Within GGA-PBEsol, Pb2AlNbO6 in P4/mmm, tetragonal is found to have a volume of 12.1 Å³ per atom. Ag3Zn3Sn2 in Pm (+1% biaxial strain in the (010) plane) was studied in MACE-MPA-0 (machine-learned potential), where its volume equals 19.8 Å³ per atom. Within PET-OMat-S (machine-learned potential), α-quartz germanium oxide is found to have a volume of 14.4 Å³ per atom. As measured, it has a volume of 13.54 Å³/atom (298 K, diffraction). RuPdNi2Ge4 in Pm, monoclinic (+1% biaxial strain in the (001) plane) was studied in MACE-MPA-0 (machine-learned potential), where its volume equals 15.0 Å³ per atom. Within PET-OMat-S (machine-learned potential), Ru2N in P4_2/mnm, tetragonal is found to have a volume of 11.7 Å³ per atom. Within optB88-vdW, ZrSSe in P3m1 (-1.2% uniaxial strain along [11-20]) is found to have a volume of 24.1 Å³ per atom. Within GGA-PBEsol, LiLu2Pt in Fm-3m, cubic (+1.6% uniaxial strain along [001]) is found to have a volume of 19.7 Å³ per atom. Li2BiNbO6 in R3, rhombohedral (+1% uniaxial strain along [0001]) was studied in GGA-PBEsol, where its volume equals 11.1 Å³ per atom. V6Ni16As7 in Fm-3m, cubic was studied in GGA-PBE, where its volume equals 12.4 Å³ per atom. K2TaNbO6 in Pm, monoclinic was studied in PET-MAD-S 1.6+D3(BJ) (machine-learned potential), where its volume equals 12.8 Å³ per atom. aluminum in Ia-3d, cubic was studied in PET-OMat-S (machine-learned potential), where its volume equals 23.7 Å³ per atom. In the lab, Al (Fm-3m) shows a volume of 16.60 Å³/atom (diffraction). CsCl-type LuHg in Pm-3m, cubic was studied in PET-MAD-S 1.6 (machine-learned potential), where its volume equals 23.7 Å³ per atom. Experiment gives it a volume of 23.46 Å³/atom (diffraction). Within GGA-PBEsol, copper cobalt tin selenide in Fmm2, orthorhombic (-1.5% uniaxial strain along [001]) is found to have a volume of 21.7 Å³ per atom. Measurements on unstrained Cu2CoSnSe4 (I-42m) find a volume of 22.72 Å³/atom (diffraction). TiCrCSi in R3m, rhombohedral (at 6 GPa) was studied in PET-MAD-S 1.6 (machine-learned potential), where its volume equals 11.3 Å³ per atom. Ba2NbPbO6 in P4/mmm, tetragonal was studied in MACE-MPA-0 (machine-learned potential), where its volume equals 16.2 Å³ per atom. GeSn4SeTe4 in I4mm, tetragonal was studied in PET-MAD-S 1.6 (machine-learned potential), where its volume equals 30.7 Å³ per atom.